Computed values

## K2RuInH6 (#225)
r2SCAN results
volume per atom: 12.0 A^3/atom

## NiBe7B (R3m)
r2SCAN results
volume per atom: 8.1 A^3/atom

## LuHf3Rh2 (#42)
r2SCAN results
volume per atom: 20.1 A^3/atom

## CsBeF3 (#62)
PBE results
volume per atom: 19.6 A^3/atom
expt.: volume = 18.54 Å³/atom (diffraction)